Simulation summary

- La2GeI2 [R-3m]: rev-vdW-DF2 unit-cell edge length a 4.455 Å, unit-cell parameter c 32.37 Å, density 5.411 g cm⁻³, average distance from each atom to its closest neighbor 3.160 Å, minimum distance from I to its nearest neighbors 3.293 Å, distance from I to its farthest first-shell neighbor 3.293 Å; vs experiment: a = 4.465, c = 32.591 Å (3-layer polytype, diffraction)
- AgNi3Au3In3 [P3m1]: PBEsol heat of formation -0.04 eV atom⁻¹
- MnB4 [Pnnm], +2.25% uniaxial strain along [100], other dimensions held: PBEsol net spin moment 0.10 μB per atom
- PbGeTeO6 [P-6c2]: SevenNet-l3i5 (machine-learned potential) volume per atom 14.3 Å3/atom